{"compound": "InGaN2", "space_group": "P4/mmm", "system": "on the lattice of InScN2", "method": "MACE-MPA-0 (machine-learned potential)", "G_Hill [GPa]": 86.59, "E_VRH [GPa]": 213.3, "elastic stiffness coefficient c11 [GPa]": 277.0, "elastic stiffness coefficient c12 [GPa]": 29.57, "elastic stiffness coefficient c13 [GPa]": 95.28, "elastic stiffness coefficient c33 [GPa]": 198.8}
{"compound": "CaO", "experimental value": "volume 13.97 Å³/atom (293 K, diffraction)", "method": "revPBE+D3(BJ)", "cell volume per atom [Å³/atom]": 13.6}
{"compound": "PbSi5Ge6", "space_group": "P-4m2", "method": "PET-OMAD-S (machine-learned potential)", "cell volume per atom [Å³/atom]": 22.7}
{"compound": "InAl3N4", "space_group": "P3m1", "system": "-3.6% uniaxial strain along [0001]", "method": "DFT-PBEsol", "average strain perpendicular to the loading direction [%]": 0.979}
{"compound": "HfTiNb2Si4", "space_group": "Pm", "system": "+1.5% biaxial strain in the (100) plane", "method": "LAK", "mean density of states in a window of roughly ±0.2 eV centred on EF [states/eV per atom]": 0.461}
{"compound": "TaN", "space_group": "P-6m2", "system": "on the lattice of VN", "method": "DFT-PBEsol", "mean density of states in a window of roughly ±0.2 eV centred on EF [states/eV per atom]": 0.086}
{"compound": "IrPd2Au3", "space_group": "C2/m", "method": "PET-OMAD-S (machine-learned potential)", "minimum optical phonon frequency ω_min at the Γ point (imaginary modes negative) [1/cm]": 74.79}
{"compound": "Al3NO3", "space_group": "R-3m", "method": "HSE06@PBE", "theoretical direct band gap [eV]": 5.777}
{"compound": "spinel CdGa2O4", "space_group": "Fd-3m", "experimental value": "formation enthalpy -324.1 kcal/mol (298 K)", "method": "DFT-PBEsol", "remark": "doubtful: it includes the strain energy of another functional's geometry", "E_f [eV per atom]": -1.74}
{"compound": "RhCo", "space_group": "P-6m2", "system": "+2% biaxial strain in the (0001) plane, other dimensions held", "method": "MS2", "total magnetic moment per atom [μB/atom]": 1.38}
{"compound": "MgAl2H8", "space_group": "P-3m1", "experimental value": "density 1.1 g/cm³, a = 5.199, c = 5.858 Å (powder X-ray diffraction)", "method": "rev-vdW-DF2", "ρ_calc [g/cm³]": 1.046, "average nearest-neighbor distance ⟨dNN⟩ [Å]": 1.642, "a [Å]": 5.228, "c-axis length [Å]": 5.793, "avg. NN distance at the Al site (4 neighbors) [Å]": 1.620}
{"compound": "K3Ta2NbO9", "space_group": "P4/mmm", "method": "PBE0@PBE", "theoretical energy gap [eV]": 4.15}
{"compound": "BrF3", "space_group": "Cmc21", "system": "+1% biaxial strain in the (001) plane", "method": "vdW-DF-C09", "remark": "doubtful: it relaxed to a cell whose proportions differ from the given one's by over 8%", "orientationally averaged effective hole mass (harmonic average) [mₑ]": 1.643, "E_strained − E_unstrained [meV atom⁻¹]": 0.215, "half-trace of the in-plane stress tensor (compression negative) [GPa]": 0.206}
{"compound": "GdYAs2", "space_group": "R-3m", "method": "DFT-PBE", "ρ_calc [g/cm³]": 6.536, "average nearest-neighbor distance ⟨dNN⟩ [Å]": 2.926, "a [Å]": 4.144, "c-axis length [Å]": 20.30, "avg. NN distance at the As site (6 neighbors) [Å]": 2.930}
{"compound": "ScAlO3", "space_group": "R3c", "method": "DFT-r2SCAN", "remark": "doubtful: it includes the strain energy of another functional's geometry", "E_f [eV per atom]": -3.58}
{"compound": "TlI", "system": "sheet, +6% biaxial strain in its plane", "method": "r2SCAN+rVV10", "remark": "without LO-TO splitting", "highest-frequency Γ mode without LO–TO splitting [1/cm]": 100}
{"compound": "rhombohedral Bi", "method": "rSCAN", "remark": "doubtful", "total-energy difference E − E_Pm-3m [meV atom⁻¹]": -78.06}
{"compound": "BiSb3Te6", "space_group": "Pm", "method": "PBE+D3(BJ)", "cell volume per atom [Å³/atom]": 32.0}
{"compound": "Y3Ga2N5", "space_group": "R-3m", "method": "MACE-MPA-0 (machine-learned potential)", "minimum optical phonon frequency ω_min at the Γ point (imaginary modes negative) [1/cm]": -229.0}
{"compound": "Ru6Ir", "space_group": "P-3m1", "system": "at 1.5 GPa", "method": "DFT-PBEsol", "mean density of states in a window of roughly ±0.4 eV centred on EF [states/eV per atom]": 0.816}
{"compound": "CuAlW2O8", "space_group": "C2/c", "method": "DFT-PBEsol", "E_f [eV per atom]": -2.16}
{"compound": "Rh2O3(II)-type In2O3", "system": "+1% biaxial strain in the (001) plane", "method": "SCAN", "remark": "doubtful", "orientationally averaged effective hole mass (harmonic average) [mₑ]": 2.125}
{"compound": "RhCo2Ni", "space_group": "P3m1", "method": "DFT-r2SCAN", "mean density of states in a window of roughly ±0.2 eV centred on EF [states/eV per atom]": 0.838, "average Fermi velocity [10⁵ m/s]": 3.470, "spin polarization near EF [%]": -61.08, "maximum local spin moment [μB]": 1.980}
{"compound": "V2CO", "space_group": "R-3m", "method": "AM05", "mean density of states in a window of roughly ±0.2 eV centred on EF [states/eV per atom]": 0.505, "average Fermi velocity [10⁵ m/s]": 4.214}
{"compound": "Ca3AsSb", "space_group": "Pmm2", "system": "+1% biaxial strain in the (001) plane", "method": "DFT-PBE", "remark": "doubtful", "average electron effective mass [mₑ]": 0.77}
{"compound": "ZnSiO3", "space_group": "Pnma", "method": "DFT-PBEsol", "polycrystalline P-wave velocity [km s⁻¹]": 9.025, "aggregate shear-wave velocity VS [km s⁻¹]": 5.103, "Debye characteristic temperature from elastic data [K]": 833.8}
{"compound": "MoSeTe", "space_group": "P-6m2", "system": "-0.75% biaxial strain in the (0001) plane", "method": "PBE+D3(BJ)", "out-of-plane strain normal to (0001) [%]": 0.327}
{"compound": "Cu3In2AlO6", "space_group": "C2/m", "system": "+2% uniaxial strain along [100]", "method": "DFT-PBEsol", "theoretical energy gap [eV]": 0.56}
{"compound": "NaInB2C2", "space_group": "P-3m1", "system": "at 3 GPa", "method": "DFT-PBEsol", "cell volume per atom [Å³/atom]": 10.6}
{"compound": "In4AsPSb2", "space_group": "Pm", "method": "PBE+D3", "cell volume per atom [Å³/atom]": 31.5}
{"compound": "AgNO2", "space_group": "Imm2", "system": "+1.2% uniaxial strain along [100]", "method": "rVV10", "minimum optical phonon frequency ω_min at the Γ point (imaginary modes negative) [1/cm]": 49.60}
{"compound": "In4PAs2Sb", "space_group": "Cm", "method": "PET-MAD-S 1.6+D3(BJ) (machine-learned potential)", "remark": "without LO-TO splitting", "highest-frequency Γ mode without LO–TO splitting [1/cm]": 306}